Calculated properties

dipotassium monoxide (Fm-3m) / DFT-LDA / wavenumber of the lowest-lying optical phonon at the Brillouin zone centre (negative if imaginary) 164.2 cm^-1 / average high-frequency dielectric constant 3.229
PbTiO3 (Pm-3m), on the lattice of PbSnO3 / r2SCAN meta-GGA / calculated energy band gap 1.99 eV
In3Cu5O4 (indium copper oxide) (Pm), at 4 GPa / DFT (PBEsol) / longest O–X distance (X = first-shell neighbor) 1.935 Å / ΔV/V -7.950 %
Hg2SSe (P-4m2) / Stillinger-Weber (force field) / cell volume per atom 26.6 Å³ per atom
AgCo2Sn (Pmm2) / MACE-MPA-0 (machine-learned potential) / wavenumber of the lowest-lying optical phonon at the Brillouin zone centre (negative if imaginary) 62.24 cm^-1
cubic double perovskite barium yttrium tantalate / DFT (PBEsol) / incompressibility 150 GPa [experimental value: bulk modulus = 157 GPa (powder, synchrotron X-ray diffraction in a diamond anvil cell)]
w-indium mononitride / CHGNet 0.3.0 (machine-learned potential) / cell volume per atom 16.1 Å³ per atom [experimental value: volume = 15.39 Å³/atom (diffraction)]
Mn-Fe-Sn compound Mn3Fe3Sn2 (P-6m2), +1.5% biaxial strain in the (0001) plane / r2SCAN meta-GGA / mean density of states in a window of roughly ±0.2 eV centred on EF 0.821 states/eV per atom / DOS spin polarization near EF -44.46 % / maximum spin magnetic moment on a single atom 3.252 μ_B